Simulation summary

Mo4SSe4Te3 in P3m1 (+1% biaxial strain in the (0001) plane) was studied in PBE+D3(BJ), where its lowest optical phonon at the zone centre (negative if imaginary) equals 19.27 cm⁻¹.
Within HSEsol, Ga4Al4P3As5 in Pm is found to have a calculated band gap of 1.81 eV.
Within GGA-PBE, ZrFeAs in Pnma is found to have a largest spin moment on one atom of 0.550 μB.
Li8Te3O in Pm-3m was studied in GGA-PBE, where its calculated band gap equals 1.53 eV.
CO2 in Ima2 was studied in GGA-PBEsol, where its density equals 2.634 g/cm³, its mean distance to the nearest neighbour equals 1.386 Å, its lattice constant a equals 8.601 Å, its lattice constant b equals 6.394 Å, its lattice constant c equals 4.036 Å and its mean distance from the C site to its 4 nearest neighbours equals 1.394 Å. In experiments on CO2 (solid, Pa-3), the density is 1.56 g/cm³ (solid).
cadmium zinc oxide (CdZnO2) in P3m1 (+2% biaxial strain in the (0001) plane) was studied in PBE+D3, where its energy relative to the unstrained cell equals 4.492 meV/atom and its mean in-plane stress, positive in tension equals 2.644 GPa.
ScBN2 in Cm was studied in PET-OMAD-S (machine-learned potential), where its formation energy equals -1.09 eV per atom.
gamma-MoC was studied in GGA-PBEsol (remark: without LO-TO splitting), where its highest zone-center phonon equals 609 cm⁻¹.
Fe3PtNi8 in C2/m was studied in r²SCAN, where its magnetic moment equals 1.31 μB per atom.
Sn3GeSi2N8 in Pm (+3% biaxial strain in the (001) plane) was studied in MACE-MPA-0 (machine-learned potential), where its energy relative to the unstrained cell equals 16.29 meV/atom and its mean in-plane stress, positive in tension equals 6.112 GPa.
Within GGA-PBE, HfSiO4 in F-43m (-2.25% biaxial strain in the (001) plane) is found to have a volume of 23.1 Å³ per atom. When unstrained HfSiO4 (I41/amd) is measured, the volume is 10.73 Å³/atom (diffraction).
Within LDA, Au2AgIn2 in P3m1 is found to have a volume of 19.4 Å³ per atom.
YScB2O6 in R-3 (+1% biaxial strain in the (0001) plane) was studied in GGA-PBE, where its volume equals 11.2 Å³ per atom.
Within GGA-PBE, hexagonal WSi2 in P6222 is found to have an elastic constant C44 of 136.8 GPa.
Within LDA, MgZrBi2 in R-3m (-0.5% uniaxial strain along [0001]) is found to have a density of states within about 0.2 eV of the Fermi level of 0.428 states/eV per atom and a mean Fermi velocity of 4.855 10⁵ m/s.
tetragonal Mo5Si3 in I4/mcm (+1% biaxial strain in the (001) plane) was studied in GGA-PBE, where its calculated band gap equals 0.00 eV. When unstrained Mo5Si3 (I4/mcm) is measured, the band gap is 0 eV (metallic, no gap).
Within r²SCAN, Ge3N4 in I-43d is found to have a calculated smallest direct gap of 2.459 eV.
Within GGA-PBEsol, Ni5CoSn2 intermetallic in Amm2 (at 5 GPa) is found to have a magnetic moment of 0.10 μB per atom.
Within LDA, GaAl5P6 in Cm (-2.4% uniaxial strain along [010], other dimensions held) is found to have a calculated band gap of 1.29 eV.
Within GGA-PBEsol, niobium tungsten carbide (NbWC) in P3m1 is found to have a volume of 13.0 Å³ per atom.
Within GGA-PBE, rock-salt LiCl in Fm-3m is found to have a volume of 17.2 Å³ per atom. In experiments on it, the volume is 17.00 Å³/atom (diffraction).
AlB7N6Sb2 in Pm was studied in optB88-vdW, where its density of states within about 0.4 eV of the Fermi level equals 0.135 states/eV per atom.
Within WC, magnesium iron oxide (MgFe2O4) in I41/amd (-2.4% uniaxial strain along [100], other dimensions held) is found to have a largest spin moment on one atom of 3.824 μB. Experimentally, MgFe2O4 (spinel, Fd-3m) has an ordered moment of 3.89 μB (for Fe, Fe3+ on tetrahedral A site, 14 mol% Mg on A sites, neutron diffraction).
Within GGA-PBE, Heusler Ni2MgIn in Fm-3m is found to have a volume of 15.1 Å³ per atom.
In4NPAs2 in R3m was studied in PET-OMat-S (machine-learned potential), where its elastic constant C44 equals 24.17 GPa.
Within GGA-PBE, RuNiSi4 in R-3m (remark: doubtful: it includes the strain energy of another functional's geometry) is found to have a formation energy of -0.31 eV per atom.
Pb2TeS in P4/mmm was studied in GGA-PBEsol, where its volume equals 29.9 Å³ per atom.
Within r²SCAN, Ge2Si3 in Imm2 (+1% uniaxial strain along [001]) is found to have a volume of 21.2 Å³ per atom.
FeNi2Pt intermetallic in Pmmm was studied in GGA-PBE, where its magnetic moment equals 1.09 μB per atom.
vanadium niobium oxide (VNbO4) in P21/c (no spin) was studied in GGA-PBEsol (remark: doubtful: it includes the strain energy of another functional's geometry), where its energy relative to the ferromagnetic start equals 226.4 meV per V atom.
tantalum vanadium phosphide (TaVP2) in Pmm2 was studied in PET-MAD-S 1.6 (machine-learned potential), where its formation energy equals -0.93 eV per atom.
Within r²SCAN, cubic perovskite BaNbO3 in Pm-3m is found to have a formation energy of -3.17 eV per atom.